Formula & Space group & System & Theory & Remark & Result & experiment \\
\hline
ordered Ge$_{0.2}$Si$_{0.8}$ & R3m & Ge-site Ga (site 1 of 2), x_Ga = 25% & DFT-PBEsol & - & lattice parameter a 3.865 angstrom; lattice parameter c 47.70 angstrom; average bond length at the dopant site (4 nearest neighbors) 2.418 angstrom; volumetric strain based on volume per atom 0.210 % & - \\
LaCo$_2$Ge$_2$ & I4/mmm & - & DFT-r2SCAN & - & lattice parameter a 4.026 angstrom; lattice parameter c 10.49 angstrom; crystallographic density D$_x$ 7.854 g cm⁻³; mean nearest-neighbour (NN) spacing 2.506 angstrom; minimum interatomic distance 2.336 angstrom & a = 4.11, c = 10.26 Å (powder X-ray diffraction) \\
GaAl$_2$N$_3$ & Cmc2$_1$ & Ga-site Hg, 1-in-4 replacement & DFT-PBE & - & lattice parameter a 3.169 angstrom; lattice parameter b 16.74 angstrom; lattice parameter c 5.156 angstrom; average bond length at the dopant site (4 nearest neighbors) 2.218 angstrom; volumetric strain based on volume per atom 3.612 % & - \\
GaAl$_2$PSb$_2$ & P3m1 & - & DFT-PBE & - & lattice parameter a 4.228 angstrom; lattice parameter c 20.78 angstrom; crystallographic density D$_x$ 4.111 g cm⁻³; mean nearest-neighbour (NN) spacing 2.535 angstrom; average distance between P and its 4 nearest neighbours 2.495 angstrom & - \\
PtAs & P6$_3$/mmc & As-site Ge, x_Ge = 25% & DFT-r2SCAN & - & lattice parameter a 3.857 angstrom; lattice parameter c 5.470 angstrom; average bond length at the dopant site (6 nearest neighbors) 2.598 angstrom; volumetric strain based on volume per atom -1.064 % & - \\
ordered GaP$_{0.25}$As$_{0.5}$Sb$_{0.25}$ & Pm & biaxially strained by -2.4% in the ordered crystal's own (001) plane & DFT-PBE & - & lattice parameter a 5.659 angstrom; lattice parameter b 4.003 angstrom; lattice parameter c 8.331 angstrom & - \\
ordered ScIn$_{0.5}$Al$_{0.5}$O$_3$ & R3 & - & DFT-PBEsol & - & lattice parameter a 5.248 angstrom; lattice parameter c 13.81 angstrom & - \\
Bi2Sb2Se3Te3 & Cm & - & DFT-PBE & - & lattice parameter a 21.27 angstrom; lattice parameter b 4.258 angstrom; lattice parameter c 7.371 angstrom; crystallographic density D$_x$ 6.418 g cm⁻³; mean nearest-neighbour (NN) spacing 2.935 angstrom; β (conventional cell) 96.78 ° & - \\
PtGe$_2$ & Pnnm & biaxially strained by +1% in the (100) plane & DFT-PBE & - & lattice parameter a 5.768 angstrom; lattice parameter b 6.344 angstrom; lattice parameter c 3.009 angstrom & PtGe2 (Pnnm): a = 5.779, b = 6.197, c = 2.914 Å (diffraction, on the paper's own axes) \\
CoS$_2$ & Pa$\bar{3}$ & - & DFT-PBEsol & - & lattice parameter a 5.394 angstrom; crystallographic density D$_x$ 5.207 g cm⁻³; mean nearest-neighbour (NN) spacing 2.217 angstrom; minimum interatomic distance 2.202 angstrom & a = 5.534 Å (298 K, precision X-ray powder diffraction), density 4.82 g/cm³ (cattierite, natural mineral, minor Ni and Fe) \\
PNbO4 & Cmmm & - & DFT-PBEsol & - & lattice parameter a 6.500 angstrom; lattice parameter b 6.529 angstrom; lattice parameter c 2.670 angstrom; crystallographic density D$_x$ 5.505 g cm⁻³; mean nearest-neighbour (NN) spacing 1.765 angstrom; average distance between Nb and its 6 nearest neighbours 2.093 angstrom & - \\
InGaAlAs$_3$ & P3m1 & Al-site Si, x_Si = 11.1% & DFT-PBEsol & - & lattice parameter a 4.119 angstrom; lattice parameter c 10.06 angstrom; average bond length at the dopant site (4 nearest neighbors) 2.445 angstrom; volumetric strain based on volume per atom 0.353 % & - \\
wurtzite InP & - & P-site Se, 1-in-18 replacement & DFT-PBEsol & - & lattice parameter a 4.172 angstrom; lattice parameter c 6.828 angstrom; average bond length at the dopant site (4 nearest neighbors) 2.715 angstrom; volumetric strain based on volume per atom 1.369 % & - \\
ordered Cd$_{0.5}$Zn$_{0.5}$Se$_{0.5}$Te$_{0.5}$ & P1 & Zn-site Ga (next to 1 Se and 3 Te), 1-in-6 replacement & DFT-r2SCAN & - & lattice parameter a 4.344 angstrom; lattice parameter b 7.509 angstrom; lattice parameter c 11.56 angstrom; average bond length at the dopant site (4 nearest neighbors) 2.661 angstrom; volumetric strain based on volume per atom 1.600 % & - \\
SrLiFeO3 & P2/m & F substituting for O (site 4 of 4), 16.7% F & DFT-PBEsol & - & lattice parameter a 5.953 angstrom; lattice parameter b 3.486 angstrom; lattice parameter c 7.745 angstrom; average bond length at the dopant site (2 nearest neighbors) 1.992 angstrom; volumetric strain based on volume per atom -0.147 % & - \\
ErCsSe4 & P4/nbm & - & DFT-PBEsol & not the ground state & lattice parameter a 6.134 angstrom; lattice parameter c 8.989 angstrom; crystallographic density D$_x$ 6.050 g cm⁻³; mean nearest-neighbour (NN) spacing 2.699 angstrom; average Se nearest-neighbor distance 2.403 angstrom & - \\
InSnO3Br & Pmmm & Ga substituting for Sn, 1 in 4 & DFT-PBEsol & - & lattice parameter a 3.567 angstrom; lattice parameter b 4.000 angstrom; lattice parameter c 6.549 angstrom; average bond length at the dopant site (6 nearest neighbors) 2.091 angstrom; volumetric strain based on volume per atom -1.590 % & - \\
Li$_3$NbS$_4$ & P$\bar{4}$3m & - & DFT-r2SCAN & - & lattice parameter a 6.065 angstrom & - \\
Sb3GaSe2Te4 & Cm & - & PBE+D3(BJ) & - & lattice parameter a 19.47 angstrom; lattice parameter b 4.123 angstrom; lattice parameter c 7.136 angstrom; crystallographic density D$_x$ 6.438 g cm⁻³; mean nearest-neighbour (NN) spacing 2.855 angstrom; β (conventional cell) 96.61 ° & - \\
NiCuAl5 & R3m & - & DFT-PBEsol & - & lattice parameter a 2.774 angstrom; lattice parameter c 44.77 angstrom & - \\
WNbO$_4$ & P$\bar{6}$m2 & - & PBE+D3(BJ) & - & lattice parameter a 2.891 angstrom; lattice parameter c 9.863 angstrom & - \\
Ge3Si3N8 & C2 & - & DFT-r2SCAN & - & lattice parameter a 9.356 angstrom; lattice parameter b 6.633 angstrom; lattice parameter c 6.572 angstrom & - \\
2H-ZnS & - & S-site N, 1-in-18 replacement & DFT-r2SCAN & - & lattice parameter a 3.764 angstrom; lattice parameter c 6.208 angstrom; average bond length at the dopant site (4 nearest neighbors) 1.962 angstrom; volumetric strain based on volume per atom -2.850 % & - \\
Sb4SeTe5 & C2/m & - & DFT (LDA) & - & lattice parameter a 19.71 angstrom; lattice parameter b 4.211 angstrom; lattice parameter c 7.287 angstrom; crystallographic density D$_x$ 6.660 g cm⁻³; mean nearest-neighbour (NN) spacing 2.991 angstrom; β (conventional cell) 97.06 ° & - \\